Computed values

Compound & Space group & Theory & Result & measured \\
\hline
orthorhombic Zr₃PbC₂Ge₂ & Cmm2 & r²SCAN & mass density 6.065 g/cm³; average nearest-neighbor distance 2.280 Å; lattice parameter a 6.896 Å; lattice parameter b 8.586 Å; lattice parameter c 6.013 Å; mean bond length between the Zr site and its 2 nearest neighbours 2.112 Å & - \\
tetragonal ordered CdS₀.₅Se₀.₅ & P4/mmm & rev-vdW-DF2 & mass density 6.392 g/cm³; average nearest-neighbor distance 2.793 Å; lattice parameter a 3.950 Å; lattice parameter c 5.591 Å; mean bond length between the Cd site and its 3 nearest neighbours 2.793 Å & - \\
Sc2AlBN4 & Pm & r²SCAN & mass density 3.801 g/cm³; average nearest-neighbor distance 1.801 Å; lattice parameter a 3.456 Å; lattice parameter b 3.151 Å; lattice parameter c 7.369 Å; angle between the a and c axes of the conventional cell 90.22 degrees & - \\
cubic calcium fluoride & - & PBEsol & mass density 3.260 g/cm³; average nearest-neighbor distance 2.346 Å; lattice parameter a 5.418 Å; mean bond length between the Ca site and its 8 nearest neighbours 2.346 Å & density 3.18 g/cm³ (cubic, 293 K), a = 5.45 Å \\
monoclinic SnC₂O₆ & C2 & PBEsol & mass density 4.456 g/cm³; average nearest-neighbor distance 1.446 Å; lattice parameter a 8.639 Å; lattice parameter b 4.079 Å; lattice parameter c 5.050 Å; angle between the a and c axes of the conventional cell 91.28 degrees & - \\
orthorhombic GaMg₁₀As & Amm2 & PBEsol & mass density 2.540 g/cm³; average nearest-neighbor distance 2.977 Å; lattice parameter a 10.19 Å; lattice parameter b 3.186 Å; lattice parameter c 15.62 Å; mean bond length between the Ga site and its 12 nearest neighbours 3.051 Å & - \\
VMo2NiSi2 & Pmma & PBE & mass density 7.327 g/cm³; average nearest-neighbor distance 2.445 Å; lattice parameter a 4.934 Å; lattice parameter b 3.700 Å; lattice parameter c 8.880 Å; mean bond length between the Mo site and its 4 nearest neighbours 2.580 Å & - \\
rhombohedral ScCuAsCl & R3m & PBE+D3(BJ) & mass density 4.119 g/cm³; average nearest-neighbor distance 2.454 Å; lattice parameter a 3.827 Å; lattice parameter c 20.87 Å; mean bond length between the Sc site and its 6 nearest neighbours 2.671 Å & - \\
ZrO2 & Pbca & PBEsol & mass density 5.170 g/cm³; average nearest-neighbor distance 2.051 Å; lattice parameter a 5.526 Å; lattice parameter b 9.952 Å; lattice parameter c 5.757 Å; mean bond length between the Zr site and its 6 nearest neighbours 2.096 Å & a = 10.086, b = 5.261, c = 5.091 Å (powder, time-of-flight neutron diffraction, on the paper's own axes); ZrO2 (phase not stated): density 5.76 g/cm³ \\
Ir2Pt2GeSi & P3m1 & PBE & mass density 15.48 g/cm³; average nearest-neighbor distance 2.474 Å; lattice parameter a 4.027 Å; lattice parameter c 6.685 Å; average distance from the Pt site to its first coordination shell 2.871 Å & - \\
CrB-type IrTh & - & r²SCAN & mass density 15.02 g/cm³; average nearest-neighbor distance 2.900 Å; lattice parameter a 3.915 Å; lattice parameter b 11.45 Å; lattice parameter c 4.186 Å; mean bond length between the Ir site and its 2 nearest neighbours 2.900 Å & - \\
hexagonal In₂SbBr & P6̄m2 & rev-vdW-DF2 & mass density 5.260 g/cm³; average nearest-neighbor distance 2.901 Å; lattice parameter a 3.864 Å; lattice parameter c 21.06 Å; average distance from the In site to its first coordination shell 2.914 Å & - \\